Simulation summary

Calculations on rhombohedral Sn2ScLiO6 in R3 (+2.4% uniaxial strain parallel to [0001]) with PET-OMat-S (machine-learned potential) (remark: without LO-TO splitting) yield an ω_max(Γ) of 634 1/cm.
With LDA, we obtain for tetragonal MgNa2SbH in P4/mmm a formation enthalpy of -0.41 eV/atom.
Calculations on hexagonal CoVGe in P63/mmc ((0001) biaxial strain, ε = -2.4%) with HSE yield a calculated band-gap energy of 0.00 eV.
Calculations on cubic MnCrNb2 in Fm-3m (-2% uniaxial strain parallel to [001]) with HSE yield a density of electronic states g(E) within roughly 0.2 eV on either side of the Fermi level of 0.674 states/eV per atom, a mean magnitude of the group velocity on the Fermi surface of 4.966 10⁵ m/s, a strain energy per atom of 7.042 meV per atom and an axial stress under uniaxial loading (tensile positive) of -8.378 GPa.
Calculations on trigonal Ga5InP5Sb in P3m1 with rev-vdW-DF2 yield a calculated band-gap energy of 0.00 eV.
Calculations on YHfSbO6 in P312 with DD-r2SCANH+SOC yield a calculated lowest direct bandgap of 6.473 eV.
Calculations on trigonal Al2Zn2Se5 in P-3m1 with rVV10 (remark: without LO-TO splitting) yield an ω_max(Γ) of 440 1/cm.
With LDA, we obtain for orthorhombic PbTi5 in Cmmm a density of electronic states g(E) within roughly 0.2 eV on either side of the Fermi level of 1.304 states/eV per atom.
With GGA-PBEsol, we obtain for orthorhombic Mo2Ti in Cmme a density of electronic states g(E) within roughly 0.2 eV on either side of the Fermi level of 1.206 states/eV per atom, an orientationally averaged unscreened plasma frequency of 5.983 eV and a direction-averaged ρλ of 6.663 10⁻¹⁶ Ω m².
With mBEEF, we obtain for hexagonal LuCaNaH6 in P-6 (at 10 gigapascals) a calculated band-gap energy of 3.79 eV.
With PET-OMat-S (machine-learned potential), we obtain for tetragonal Be4CsP3 in P4/mmm (at 4 gigapascals) a cell volume per atom of 16.1 Å³ per atom.
With LDA, we obtain for L12 CrPt3 in Pm-3m a lowest zone-center optical phonon frequency (negative if imaginary) of 124.6 1/cm.
With GGA-PBEsol, we obtain for orthorhombic AlNiMo in Imma a density of electronic states g(E) within roughly 0.2 eV on either side of the Fermi level of 0.570 states/eV per atom, a VRH shear modulus G of 128.4 GPa, a VRH Young's modulus of 322.2 GPa, an orientationally averaged unscreened plasma frequency of 3.403 eV, a direction-averaged ρλ of 14.74 10⁻¹⁶ Ω m² and a νH of 0.255.
With SevenNet-0 (machine-learned potential), we obtain for monoclinic NaPS in P21/m (remark: without LO-TO splitting) an ω_max(Γ) of 473 1/cm.
Calculations on CdMg2S2Se in R3m (at 4 GPa) with GGA-PBEsol yield a calculated lowest direct bandgap of 1.682 eV.
With optPBE-vdW, we obtain for trigonal WNbSSe3 in P3m1 a density of electronic states g(E) within roughly 0.2 eV on either side of the Fermi level of 0.482 states/eV per atom, a VRH shear modulus G of 24.58 GPa, a VRH Young's modulus of 61.90 GPa, a C11 of 158.5 GPa, a C12 of 46.19 GPa and a C13 of 8.35 GPa.
Calculations on VTiGe4 in C2/m with optB88-vdW (remark: doubtful: it includes the strain energy of another functional's geometry) yield a formation enthalpy of -0.13 eV/atom.
Calculations on rhombohedral As4Te3 in R-3m with HSE yield a cell volume per atom of 26.0 Å³ per atom.
With r²SCAN, we obtain for cubic NbAlBa2O6 in Fm-3m (uniaxially strained by +3% along [111], zero transverse strain) a lowest zone-center optical phonon frequency (negative if imaginary) of 124.7 1/cm, a relative permittivity εr (electronic contribution, averaged over directions) of 4.525, a long-wavelength index of refraction (isotropic average) of 2.127 and a ne − no of 0.012.
Calculations on RbLiGeF6 in P312 with r2SCAN+D3(BJ)-ATM yield a formation enthalpy of -2.99 eV/atom.
Calculations on tetragonal SnCdN2 in I-42d (lattice parameters set to CdGeN2 values) with vdW-DF-cx yield a calculated band-gap energy of 0.00 eV.
Calculations on rhombohedral Zr3SeS5 in R3 with PET-OMat-S+D3(BJ) (machine-learned potential) yield a formation enthalpy of -1.62 eV/atom.
Calculations on HfAu4Si in Cmmm (on the lattice of HfAu4Ga) with HSE03 yield a calculated band-gap energy of 0.00 eV.
Calculations on hexagonal SnNi in P63/mmc (+0.75% uniaxial strain parallel to [0001]) with OFR2 yield a cell volume per atom of 16.8 Å³ per atom. In the lab, unstrained SnNi (P63/mmc) shows a volume of 18.18 Å³/atom (diffraction).